DFT results

Calculations on Sr2Mn3FeAs4 [P3m1] with GGA-PBE yield a maximum local magnetic moment of 3.49 μB, a saturation magnetic polarisation Js of 0.05 T, a magnitude of the spin polarization at the Fermi level of 29 % and a ferromagnetic stabilization energy relative to the lowest competing magnetic order of -207 meV per magnetic atom.
Calculations on FeF3 (iron(III) fluoride) [P6322] with r²SCAN+U yield a maximum local magnetic moment of 4.09 μB, a saturation magnetic polarisation Js of 0.00 T and a ferromagnetic stabilization energy relative to the lowest competing magnetic order of -119 meV per magnetic atom. Experiment gives FeF3 (R-3c) a saturation magnetisation of 0.00402 T (300 K, weak ferromagnetic moment). Experiment gives FeF3 (pyrochlore, Fd-3m) an ordered moment of 3.32 μB (for Fe, neutron diffraction).
Calculations on Co5Fe4Mn [P4/mmm] with r2SCAN meta-GGA yield a maximum local magnetic moment of 3.39 μB, a saturation magnetic polarisation Js of 2.41 T, a magnitude of the spin polarization at the Fermi level of 49 % and a ferromagnetic stabilization energy relative to the lowest competing magnetic order of 112 meV per magnetic atom.
Calculations on Al5Co4Mn6 [I4/mmm] with r2SCAN meta-GGA (remark: the magnetic order is undecided) yield a maximum local magnetic moment of 3.79 μB, a saturation magnetic polarisation Js of 0.00 T and a magnitude of the spin polarization at the Fermi level of 0.0 %.
Calculations on AsCrNdO [P4/nmm] with r2SCAN meta-GGA (remark: 4f moments left out) yield a maximum local magnetic moment of 3.03 μB, a saturation magnetic polarisation Js of 0.00 T, a magnitude of the spin polarization at the Fermi level of 0.0 % and a ferromagnetic stabilization energy relative to the lowest competing magnetic order of -150 meV per magnetic atom.
Calculations on KMnCl3 (potassium manganese chloride) [Pm-3m] with r²SCAN+U yield a maximum local magnetic moment of 4.45 μB, a saturation magnetic polarisation Js of 0.00 T and a ferromagnetic stabilization energy relative to the lowest competing magnetic order of -44 meV per magnetic atom. In experiments on KMnCl3 (β, Pnma), the ordered moment is 3.78 μB (for Mn, spiral magnetic structure).
Calculations on Co3GaMn2Ni2 [P4mm] with r2SCAN meta-GGA yield a maximum local magnetic moment of 3.54 μB, a saturation magnetic polarisation Js of 1.69 T, a magnitude of the spin polarization at the Fermi level of 30 % and a ferromagnetic stabilization energy relative to the lowest competing magnetic order of 34 meV per magnetic atom.
With r2SCAN meta-GGA, we obtain for MnFe2Se3 [I-4m2] a maximum local magnetic moment of 4.24 μB, a saturation magnetic polarisation Js of 0.00 T and a ferromagnetic stabilization energy relative to the lowest competing magnetic order of -245 meV per magnetic atom.
With r2SCAN meta-GGA, we obtain for MnP (manganese phosphide) [Fm-3m] a maximum local magnetic moment of 3.77 μB and a ferromagnetic stabilization energy relative to the lowest competing magnetic order of 5.1 meV per magnetic atom. Experiment gives MnP (Pnma) an ordered moment of 1.3 μB (for Mn).
Calculations on Fe6MnN2Pt [P4/mmm] with r2SCAN meta-GGA yield a maximum local magnetic moment of 3.10 μB and a ferromagnetic stabilization energy relative to the lowest competing magnetic order of 32 meV per magnetic atom.
With r²SCAN+rVV10, we obtain for AsLaMnO [Cmcm] a maximum local magnetic moment of 3.48 μB, a saturation magnetic polarisation Js of 0.00 T, a magnitude of the spin polarization at the Fermi level of 0.0 % and a ferromagnetic stabilization energy relative to the lowest competing magnetic order of -237 meV per magnetic atom. When AsLaMnO (ZrCuSiAs type, P4/nmm) is measured, the ordered moment is 3.34 μB (for Mn, G-type antiferromagnetic, approximate value).
Calculations on Cl5Cs2Mn [P4/mmm] with r²SCAN+U+rVV10 yield a maximum local magnetic moment of 3.77 μB, a saturation magnetic polarisation Js of 0.00 T and a ferromagnetic stabilization energy relative to the lowest competing magnetic order of -47 meV per magnetic atom.
Calculations on Cr9Nd2O10 [P-42m] with r2SCAN meta-GGA (remark: 4f moments left out; the magnetic order is undecided) yield a maximum local magnetic moment of 2.87 μB, a saturation magnetic polarisation Js of 0.18 T and a ferromagnetic stabilization energy relative to the lowest competing magnetic order of -405 meV per magnetic atom.
Calculations on MnPdTe [F-43m] with r2SCAN meta-GGA yield a maximum local magnetic moment of 4.36 μB, a saturation magnetic polarisation Js of 0.00 T, a magnitude of the spin polarization at the Fermi level of 0.0 % and a ferromagnetic stabilization energy relative to the lowest competing magnetic order of -15 meV per magnetic atom.
Calculations on rhombohedral lanthanum ferrite [R-3c] with r2SCAN meta-GGA yield a maximum local magnetic moment of 3.79 μB, a saturation magnetic polarisation Js of 0.00 T and a ferromagnetic stabilization energy relative to the lowest competing magnetic order of -326 meV per magnetic atom. Experimentally, LaFeO3 (Pnma) has an ordered moment of 4 μB (for Fe, 290 K, neutron powder diffraction). Experimentally, LaFeO3 (orthoferrite (perovskite), Pnma) has a saturation magnetisation of 0.00829 T (298 K, weak net moment of canted antiferromagnet).
Calculations on Co5Si2 [P-3m1] with r2SCAN meta-GGA yield a maximum local magnetic moment of 1.88 μB, a saturation magnetic polarisation Js of 0.96 T, a magnitude of the spin polarization at the Fermi level of 55 % and a ferromagnetic stabilization energy relative to the lowest competing magnetic order of 5 meV per magnetic atom.